DFT results

Formula  Symmetry  System  observed  Theory  Remark  Result
AuCuPd₂  No. 156  lattice fixed to that of Pd₂CuIn  -  DFT (LDA)  doubtful  N(E) within ~0.2 eV of E_F 0.754 states/eV per atom
AlNaSi  No. 129  (001)-plane biaxial strain: -2%  -  DFT-PBE  -  N(E) within ~0.2 eV of E_F 0.156 states/eV per atom
rock-salt niobium(IV) carbide  -  -  shear modulus = 167 GPa (average shear modulus), Young's modulus = 580 GPa, C11 = 620 GPa (rock salt, single crystal), C12 = 200 GPa (rock salt, single crystal)  DFT-PBEsol  -  N(E) within ~0.2 eV of E_F 0.360 states/eV per atom; average band velocity magnitude at E_F 8.180 10⁵ m/s; isotropic shear modulus μ (Hill approximation) 215.0 GPa; modulus of elasticity (Hill average) 527.5 GPa; elastic modulus C11 717.5 GPa; elastic modulus C12 124.1 GPa
AgAlPtRu  No. 119  lattice fixed to that of TiRuAgAl  -  DFT-PBE  -  N(E) within ~0.2 eV of E_F 0.942 states/eV per atom; average band velocity magnitude at E_F 3.328 10⁵ m/s; spin polarisation in the vicinity of the Fermi level -14.04 %
titanium  No. 191  +2.25% shear deformation between [112̄0] and [0001]  unstrained Ti (P63/mmc): plasma energy = 2.52 eV (Drude fit by eye to infrared optical constants)  DFT-PBEsol  -  N(E) within ~0.2 eV of E_F 0.965 states/eV per atom; average band velocity magnitude at E_F 2.275 10⁵ m/s; intraband plasma frequency ω_p (isotropic average) 3.229 eV; (ρλ)_avg over directions 13.95 10⁻¹⁶ Ω m²; E(ε) − E(0) 1.457 meV per atom; τ 1.251 GPa
bcc molybdenum  -  -  plasma energy = 7.2 eV (295 K, Drude fit); Mo (Im-3m): product of resistivity and mean free path = 7.7 10⁻¹⁶ Ω m² (film, 295 K, by Fuchs' model, Fuchs-Sondheimer fit of resistivity against thickness)  DFT-PBE  -  N(E) within ~0.2 eV of E_F 0.622 states/eV per atom; average band velocity magnitude at E_F 8.047 10⁵ m/s; intraband plasma frequency ω_p (isotropic average) 8.844 eV; (ρλ)_avg over directions 5.848 10⁻¹⁶ Ω m²
CNNb₄Si₂  No. 164  lattice fixed to that of Nb₄Al₂CN  -  RPBE  -  N(E) within ~0.2 eV of E_F 0.605 states/eV per atom
nickel trialuminide  No. 187  -  -  DFT (LDA)  -  N(E) within ~0.2 eV of E_F 0.418 states/eV per atom
Zr  Fm-3m  -  -  DFT-PBEsol  -  N(E) within ~0.2 eV of E_F 1.424 states/eV per atom; average band velocity magnitude at E_F 5.082 10⁵ m/s; intraband plasma frequency ω_p (isotropic average) 6.889 eV; (ρλ)_avg over directions 5.679 10⁻¹⁶ Ω m²
hcp elemental silver  No. 194  [11̄00] axis strained by +3%, remaining dimensions unchanged  unstrained Ag (Fm-3m): plasma energy = 9.1 eV (300 K, infrared Drude fit)  revPBE  -  N(E) within ~0.2 eV of E_F 0.291 states/eV per atom; average band velocity magnitude at E_F 13.40 10⁵ m/s; intraband plasma frequency ω_p (isotropic average) 8.859 eV; (ρλ)_avg over directions 8.823 10⁻¹⁶ Ω m²; axial stress under uniaxial loading (tensile positive) 3.775 GPa
rock-salt yttrium monosulphide  No. 225  P = 0.5 GPa  YS (Fm-3m) at ambient pressure: shear modulus = 48.88 GPa (single crystal, isotropic average of ultrasonic single-crystal elastic constants), Young's modulus = 125.5 GPa (single crystal, isotropic average of ultrasonic single-crystal elastic constants), C11 = 250 GPa, C12 = 20 GPa  DFT-PBEsol  -  N(E) within ~0.2 eV of E_F 0.434 states/eV per atom; average band velocity magnitude at E_F 9.068 10⁵ m/s; isotropic shear modulus μ (Hill approximation) 50.33 GPa; modulus of elasticity (Hill average) 130.4 GPa; elastic modulus C11 269.1 GPa; elastic modulus C12 24.93 GPa
Al₂RhTi  No. 187  -  -  DFT-r2SCAN  -  N(E) within ~0.2 eV of E_F 0.741 states/eV per atom; average band velocity magnitude at E_F 3.625 10⁵ m/s; isotropic shear modulus μ (Hill approximation) 77.78 GPa; modulus of elasticity (Hill average) 196.7 GPa; elastic modulus C11 208.2 GPa; elastic modulus C12 78.18 GPa
niobium metal  No. 229  P = 6 GPa  -  DFT-PBEsol  -  N(E) within ~0.2 eV of E_F 1.475 states/eV per atom; average band velocity magnitude at E_F 5.793 10⁵ m/s
Cu3Au-type Cu₃Pt  -  -  -  DFT-PBE  -  N(E) within ~0.2 eV of E_F 0.445 states/eV per atom; average band velocity magnitude at E_F 5.303 10⁵ m/s
CaGe₂Pd₂  No. 139  -  -  DFT-PBEsol  -  N(E) within ~0.2 eV of E_F 0.522 states/eV per atom; isotropic shear modulus μ (Hill approximation) 29.73 GPa; modulus of elasticity (Hill average) 81.06 GPa; elastic modulus C11 141.2 GPa; elastic modulus C12 55.94 GPa; elastic modulus C13 89.50 GPa
CN₂Nb₂Zr  No. 139  -  -  DFT-r2SCAN  -  N(E) within ~0.2 eV of E_F 0.378 states/eV per atom; intraband plasma frequency ω_p (isotropic average) 7.109 eV; unscreened plasma energy in the basal plane 8.255 eV; intraband plasma frequency ω_p (E ∥ c) 3.919 eV; (ρλ)_avg over directions 7.784 10⁻¹⁶ Ω m²; ρ_0λ within the basal plane 5.940 10⁻¹⁶ Ω m²
fcc gold  -  (110)-plane biaxial strain: -1.5%  unstrained Au (Fm-3m): plasma energy = 9 eV (Drude, interband term separate)  DFT-PBEsol  -  N(E) within ~0.2 eV of E_F 0.284 states/eV per atom; average band velocity magnitude at E_F 13.46 10⁵ m/s; intraband plasma frequency ω_p (isotropic average) 8.941 eV; (ρλ)_avg over directions 8.373 10⁻¹⁶ Ω m²; ⟨σ_∥⟩ (tension positive) -0.850 GPa
C₂MoTaW  No. 160  -  -  DFT (LDA)  -  N(E) within ~0.2 eV of E_F 0.526 states/eV per atom
hcp Cd  P63/mmc  -  -  DFT-PBE  -  N(E) within ~0.2 eV of E_F 0.255 states/eV per atom; average band velocity magnitude at E_F 13.09 10⁵ m/s; intraband plasma frequency ω_p (isotropic average) 7.766 eV; unscreened plasma energy in the basal plane 7.656 eV; intraband plasma frequency ω_p (E ∥ c) 7.979 eV; (ρλ)_avg over directions 12.39 10⁻¹⁶ Ω m²
AlB2-type tantalum diboride  -  (112̄0)-plane biaxial strain: -1%  -  DFT-PBEsol  -  N(E) within ~0.2 eV of E_F 0.312 states/eV per atom; average band velocity magnitude at E_F 9.081 10⁵ m/s; intraband plasma frequency ω_p (isotropic average) 9.252 eV; (ρλ)_avg over directions 5.762 10⁻¹⁶ Ω m²; E(ε) − E(0) 3.839 meV per atom; ⟨σ_∥⟩ (tension positive) -6.907 GPa
cubic titanium monocarbide  -  P = 3 GPa  -  DFT (LDA)  -  N(E) within ~0.2 eV of E_F 0.145 states/eV per atom
CdGeLu  No. 186  -  -  DFT-r2SCAN  -  N(E) within ~0.2 eV of E_F 0.318 states/eV per atom
CHfNTi  No. 123  -  -  DFT-r2SCAN  -  N(E) within ~0.2 eV of E_F 0.275 states/eV per atom; average band velocity magnitude at E_F 7.092 10⁵ m/s; isotropic shear modulus μ (Hill approximation) 201.6 GPa; modulus of elasticity (Hill average) 484.0 GPa; elastic modulus C11 555.3 GPa; elastic modulus C12 165.5 GPa
C₄Ta₃Ti  No. 123  -  -  DFT-PBE  -  N(E) within ~0.2 eV of E_F 0.334 states/eV per atom